At the DFT (PBEsol) level, ZnCd3SeS2Te (space group Cm) shows a volume of 26.2 Å³/atom. According to DFT (PBEsol), AgBC4N4 (space group P-43m) (-3% axial strain along [001] at fixed cross-section) has a calculated smallest direct gap of 4.192 eV. At the DFT (PBEsol) level, Ag2Zn2AlGaS6 (space group P1) shows a bulk modulus of 74 GPa. According to DFT (PBEsol), RbClF (space group I4/mmm) has a bulk modulus of 22 GPa. At the N12 level, Pb4CdSnS6 (space group P-3m1) shows a formation energy of -0.41 eV/atom. At the r2SCAN+rVV10 level, Hg5S2SeTe2 (space group C2/m) shows a density of states within about 0.2 eV of the Fermi level of 0.367 states/eV per atom. At the r2SCAN meta-GGA level, YInOSe2 (space group P4/nmm) (remark: without LO-TO splitting) shows a highest zone-center phonon frequency of 490 cm-1. According to DFT (PBEsol), InAs (space group P42/mnm) has a volume of 29.8 Å³/atom. When InAs (F-43m) is measured, the volume is 27.79 Å³/atom (diffraction). At the r2SCAN meta-GGA level, Mg2Cd2Se3Te (space group Cm) (remark: doubtful) shows a hole mass (harmonic mean over directions) of 0.412 m_e. According to DFT (PBEsol), V2Ag3Zn (space group P4/mmm) (remark: not the ground state; doubtful) has a bulk modulus of 146 GPa. At the r2SCAN meta-GGA level, Ge5SSe2Te2 (space group R3m) (remark: doubtful: it relaxed to a cell whose proportions differ from the given one's by over 8%) shows a lowest optical phonon at the zone centre (negative if imaginary) of 33.73 cm⁻¹, a mean electronic relative permittivity of 23.41 and a long-wavelength refractive index (mean over directions) of 4.838. According to r2SCAN meta-GGA, Y6In2GaP3 (space group C2/m) (biaxially strained by +1% in the (010) plane) (remark: without LO-TO splitting) has a highest zone-center phonon frequency of 306 cm-1. At the r2SCAN+D3(BJ) level, ordered GaTe0.5Se0.5 (space group P-6m2) (uniaxial [11-20] strain of -1.2%) shows a lowest optical phonon at the zone centre (negative if imaginary) of 17.87 cm⁻¹. At the PET-MAD-S 1.6 (machine-learned potential) level, Cu2In (space group Cmcm) (pressure: 2 GPa) (remark: without LO-TO splitting) shows a highest zone-center phonon frequency of 212 cm-1. According to PET-OMAD-S (machine-learned potential), In5GaAs2Sb4 (space group C2) (biaxially strained by +4.5% in the (001) plane) has an energy relative to the unstrained cell of 26.16 meV/atom and a mean in-plane stress, positive in tension of 2.848 GPa. According to SG4, Ba2AsI (space group R-3m) has a calculated band gap of 1.07 eV.